Computed values

Q: What does HSE06 give for Ga substituting for Si (site 4 of 6) in Sn2Ge2Si3 (Cm) (1 in 18)?
A: The computed maximum gap around the Fermi energy is 0.348 eV and the computed HOMO-LUMO gap is 0.000 eV.

Q: What does DD-r2SCANH give for ordered Cd0.5Hg0.25Zn0.25S (Pm, no. 6)?
A: The computed maximum gap around the Fermi energy is 2.157 eV and the computed HOMO-LUMO gap is 2.157 eV.

Q: What does HSE06 give for TlPb5Sn2S4Se4 (P1, no. 1) (close dopant pair)?
A: The computed maximum gap around the Fermi energy is 0.492 eV and the computed HOMO-LUMO gap is 0.492 eV.

Task: estimate the MN15 result for ordered MoS0.5Te1.5 (P3m1, no. 156) (remark: doubtful: the step to a band edge, which was taken from another method's bands, may not hold here).
Answer: computed maximum gap around the Fermi energy 2.034 eV and computed HOMO-LUMO gap 2.034 eV

Q: What does DD-r2SCANH give for P(N) (next to 4 Ge) in HfGe5N8 (R-3m, no. 166) (1 out of 16)?
A: The computed maximum gap around the Fermi energy is 1.510 eV and the computed HOMO-LUMO gap is 1.510 eV.

Task: estimate the r2SCAN+rVV10 result for Ca5P3H (P6_3/mcm, no. 193).
Answer: computed maximum gap around the Fermi energy 0.948 eV and computed HOMO-LUMO gap 0.948 eV

Task: estimate the HSE06 result for neutral Mo(Re) (site 2 of 2) in a sheet of MoReS4 (supercell of 36 atoms) (remark: doubtful: a missing or small moment may come from starting with too little spin, or none).
Answer: computed maximum gap around the Fermi energy 0.719 eV and computed HOMO-LUMO gap 0.000 eV

Task: estimate the HSE06 result for Se(O) (site 3 of 3) in double perovskite La2ZnTiO6 (1 out of 24).
Answer: computed maximum gap around the Fermi energy 4.100 eV and computed HOMO-LUMO gap 4.100 eV
Experimentally, undoped La2ZnTiO6 (P21/c) has a band gap of 3.9 eV (powder, diffuse reflectance).

Task: estimate the HSE06+D3(BJ) result for Br(I) (5-fold site) in KSnFI2 (P2_1/m, no. 11) (1 out of 12).
Answer: computed maximum gap around the Fermi energy 3.356 eV and computed HOMO-LUMO gap 3.356 eV

Q: What does HSE06 give for Zn(In) in wolframite InNbO4 (1 out of 4)?
A: The computed maximum gap around the Fermi energy is 4.081 eV, the computed HOMO-LUMO gap is 0.312 eV, the cell spin magnetic moment is 1 μ_B and the largest on-site spin moment is 0.397 μ_B.

Task: estimate the r2SCAN result for CaMg2S3 (P-3m1, no. 164).
Answer: computed maximum gap around the Fermi energy 3.280 eV and computed HOMO-LUMO gap 3.280 eV

Task: estimate the LDA result for Pb substituting for Ca in CaF2 (Fm-3m) (1 in 16).
Answer: computed maximum gap around the Fermi energy 5.798 eV and computed HOMO-LUMO gap 5.798 eV
In the lab, undoped CaF2 (Fm-3m) shows a band gap of 12.1 eV.

Q: What does HSE06 give for Se substituting for S (next to 1 Cd and 3 Hg) in MgCdHg6S8 (P-42m) (1 in 16)?
A: The computed maximum gap around the Fermi energy is 1.000 eV and the computed HOMO-LUMO gap is 1.000 eV.

Q: What does DSH give for a neutral Hf vacancy in Li2HfTeO6 (R3) (70-atom cell) (remark: doubtful)?
A: The computed maximum gap around the Fermi energy is 2.208 eV.
Experiment gives undoped Li2HfTeO6 (R3) a band gap of 3.98 eV (powder).

Q: What does HSE06 give for In substituting for Ga (site 1 of 4) in Ga2AlNP2 (Cm) (1 in 12)?
A: The computed maximum gap around the Fermi energy is 0.845 eV and the computed HOMO-LUMO gap is 0.845 eV.

Q: What does HSE06 give for neutral Kr(i) in K2ZnO2 (Ibam, no. 72) (supercell of 30 atoms)?
A: The computed maximum gap around the Fermi energy is 3.780 eV and the computed HOMO-LUMO gap is 3.780 eV.

Q: What does rMGGAC give for B4PAsSb2 (R3m, no. 160)?
A: The computed maximum gap around the Fermi energy is 0.872 eV and the computed HOMO-LUMO gap is 0.872 eV.

Q: What does r2SCAN give for Bi(Hf) in TlCuHfS3 (Cmcm, no. 63) (1 out of 6)?
A: The computed maximum gap around the Fermi energy is 1.308 eV and the computed HOMO-LUMO gap is 0.000 eV.

Task: estimate the evGW@r2SCAN result for Zr2TiSn2Se10 (C2/m, no. 12).
Answer: computed maximum gap around the Fermi energy 0.886 eV and computed HOMO-LUMO gap 0.886 eV

Task: estimate the HSE06 result for Bi(Ni) in La3NiAlS7 (P6_3, no. 173) (1 out of 4) (remark: not the ground state; doubtful).
Answer: computed maximum gap around the Fermi energy 1.559 eV

Task: estimate the HSE06@PBE result for neutral Va(O) (site 5 of 8) in Ta2NbSbO10 (Cm, no. 8) (supercell of 28 atoms).
Answer: computed maximum gap around the Fermi energy 3.861 eV and computed HOMO-LUMO gap 3.861 eV

Q: What does HSE06 give for S(N) in ZnAl2GeN4 (I-42m, no. 121) (1 out of 20)?
A: The computed maximum gap around the Fermi energy is 3.451 eV and the computed HOMO-LUMO gap is 0.000 eV.

Q: What does SOGGA give for rhombohedral LiNbO3 (R3c, no. 161)?
A: The computed maximum gap around the Fermi energy is 3.482 eV and the computed HOMO-LUMO gap is 3.482 eV.
In experiments on it, the band gap is 4.2 eV (trigonal, single crystal).

Task: estimate the MS1 result for I (P2/c, no. 13).
Answer: computed maximum gap around the Fermi energy 0.940 eV and computed HOMO-LUMO gap 0.940 eV
Experiment gives I (Cmce) a band gap of 1.35 eV (electrical and photoconductivity measurements).

Task: estimate the RS-DDH result for K(Cs) in CsReF8 (P4/nmm, no. 129) (1 out of 4).
Answer: computed maximum gap around the Fermi energy 6.403 eV and computed HOMO-LUMO gap 6.403 eV

Q: What does HSE06 give for davemaoite (CaSiO3) (Pm-3m, no. 221)?
A: The computed maximum gap around the Fermi energy is 5.897 eV and the computed HOMO-LUMO gap is 5.897 eV.

Task: estimate the r2SCAN result for Zn2SiO5 (Cm, no. 8).
Answer: computed maximum gap around the Fermi energy 2.926 eV and computed HOMO-LUMO gap 2.926 eV

Q: What does r2SCANh give for stannite-type Cu2HgSiTe4?
A: The computed maximum gap around the Fermi energy is 0.862 eV and the computed HOMO-LUMO gap is 0.862 eV.

Task: estimate the HSE06 result for Sn substituting for Si in HfSi2O6 (C2/c) (25% Sn).
Answer: computed maximum gap around the Fermi energy 5.866 eV and computed HOMO-LUMO gap 5.866 eV

Task: estimate the HSE06+SOC result for S(I) in SrHOI (P6_3mc, no. 186) (1 out of 8).
Answer: computed maximum gap around the Fermi energy 3.695 eV, computed HOMO-LUMO gap 0.000 eV, cell spin magnetic moment 0.994 μ_B, largest on-site spin moment 0.497 μ_B and maximum absolute site-resolved orbital moment m_orb 0.016 μ_B

Task: estimate the DD-r2SCANH result for ordered In0.5Al0.5P0.75As0.25 (P3m1, no. 156).
Answer: computed maximum gap around the Fermi energy 2.357 eV and computed HOMO-LUMO gap 2.357 eV

Task: estimate the SCAN0 result for ilmenite NiTiO3.
Answer: computed maximum gap around the Fermi energy 5.297 eV, computed HOMO-LUMO gap 5.297 eV and largest on-site spin moment 1.763 μ_B
In experiments on NiTiO3 (R-3), the ordered moment is 2.25 μB (ilmenite, for Ni).